Simulation summary

AgGaTe2 (I-42d) by DFT (LDA) -> volume 30 Å³ per atom [measured: volume = 29.51 Å³/atom (diffraction)]
tungsten molybdenum selenide (WMoSe4) (P-6m2, #187) by SevenNet-l3i5+D3(BJ) (machine-learned potential) -> volume 20 Å³ per atom
intermetallic HfZrNi6 (P-6m2, #187), -1.5% (10-10) biaxial strain by MS2 -> density of states within about 0.2 eV of the Fermi level 0.225 states/eV per atom, energy relative to the unstrained cell 5.958 meV/atom, mean in-plane stress, positive in tension -5.751 GPa
W2CTa (R-3m, #166) by DFT (r2SCAN) -> volume 14 Å³ per atom
TaTi2NbSi8 (Amm2) by DFT (PBE) -> density of states within about 0.4 eV of the Fermi level 0.418 states/eV per atom
indium aluminum gallium antimonide (InAlGa3Sb5) (Pm, #6), +2% axial strain in the [001] direction by DFT (PBEsol) -> energy relative to the unstrained cell 2.961 meV/atom, uniaxial stress, positive in tension 1.625 GPa
BST50 (Fm-3m, #225) by rSCAN (remark: doubtful) -> hole mass (harmonic mean over directions) 1.175 m_e
arsenic(III) telluride, free-standing 2D crystal, +4.8% in-plane biaxial strain by HSE06@PBE -> calculated band gap 0.6 eV
intermetallic CoAgSn2 (P-3m1, #164) by DFT (PBE) -> elastic Debye temperature 239.8 K
Cs2S (Fm-3m) by DFT (PBE) (remark: without LO-TO splitting) -> highest zone-center phonon frequency 119 cm⁻¹
sodium magnesium arsenide (NaMgAs) (P4/nmm, #129) by PBEsol+D3(BJ)-ATM -> elastic constant C33 75.23 GPa, elastic constant C44 17.45 GPa, Poisson's ratio (Hill average) 0.249, longitudinal speed of sound in a polycrystal 4.750 km/s, transverse speed of sound in a polycrystal 2.747 km/s, elastic Debye temperature 325.8 K
intermetallic Sr2Pd5Cd5 (P-6m2, #187), +2.4% (0001) biaxial strain by DFT (PBE) -> density of states within about 0.4 eV of the Fermi level 0.417 states/eV per atom, mean in-plane stress, positive in tension 2.102 GPa
GaAgSeS (I2_12_12_1, #24) by DFT (PBE) -> formation energy -0.5 eV per atom
gallium(III) arsenide, -2.4% (001) biaxial strain by PBE+D2 -> mean electron effective mass 0.04 electron masses [measured: unstrained GaAs (F-43m): electron mass = 0.068 m_e (Γ valley)]
BaSrRu2O6 (Imm2), -1% biaxial strain in the (001) plane by DFT (LDA) (remark: doubtful) -> density of states within about 0.2 eV of the Fermi level 0.818 states/eV per atom
zinc-blende copper(II) oxide by DFT (PBEsol) -> bulk modulus 159 GPa
LiBiZr2Se6 (Pmm2), at 1.5 GPa by DFT (LDA) (remark: doubtful: the gap is so narrow that the bands may be inverted) -> hole mass (harmonic mean over directions) 0.589 m_e
cadmium mercury sulfide (CdHgS2) (P3m1, #156) by optB88-vdW -> calculated band gap 0.3 eV
Lu2BeP2S (P-6m2, #187) by PET-MAD-S 1.6+D3(BJ) (machine-learned potential) -> volume 23 Å³ per atom
indium gallium aluminum nitride (InGa3Al2N6) (Cm, #8), -1.5% (001) biaxial strain by PET-OMat-S (machine-learned potential) -> energy relative to the unstrained cell 5.653 meV/atom, mean in-plane stress, positive in tension -5.070 GPa
lithium tantalum oxide (Li7TaO6) (R3, #146), +0.75% axial strain in the [1-100] direction by DFT (PBEsol) -> mean transverse strain -0.206 %
lead germanide (PbGe) (F-43m, #216) by PET-OMat-S (machine-learned potential) -> volume 34 Å³ per atom
hafnium niobium nitride (HfNb5N6) (C2/m, #12), -3.6% axial strain in the [100] direction by MACE-MPA-0 (machine-learned potential) -> energy relative to the unstrained cell 10.07 meV/atom, uniaxial stress, positive in tension -8.126 GPa
GeSi3 (P3m1, #156), -2% (10-10) biaxial strain by DFT (LDA) -> lowest optical phonon at the zone centre (negative if imaginary) 76.05 cm⁻¹
Li5NCl2 (R-3m, #166), -0.75% axial strain in the [1-100] direction by DFT (r2SCAN) -> lattice constant a 3.604 Å, lattice constant c 28.59 Å, density 1.844 g/cm³, mean distance to the nearest neighbour 2.179 Å, shortest distance from Cl to its first shell of neighbours 2.499 Å, longest distance from Cl to its first shell of neighbours 2.562 Å
strontium calcium hafnium oxide (SrCaHf2O6) (P4/mmm, #123) by MACE-MPA-0 (machine-learned potential) -> bulk modulus 167 GPa
strontium lead neodymium oxide (SrPbNd4O8) (Amm2, #38), +1.5% (010) biaxial strain by PET-OMat-S (machine-learned potential) -> volume 18 Å³ per atom
MnSSe (P2/m, #10) by rev-vdW-DF2 -> calculated band gap 0.0 eV
RuRh (R-3m), -0.75% biaxial strain in the (11-20) plane by DFT (r2SCAN) -> volume 14 Å³ per atom
Rh (Fm-3m) by DFT (PBE) -> bulk modulus 259 GPa [measured: bulk modulus = 269 GPa]
Li4Br3Cl (Pm-3m) by DFT (PBE) -> density 3.140 g/cm³, mean distance to the nearest neighbour 2.716 Å, lattice constant a 5.431 Å, mean distance from the Li site to its 6 nearest neighbours 2.716 Å
Ge3Si (R3m) by hybrid DFT (HSE06) -> calculated band gap 1.0 eV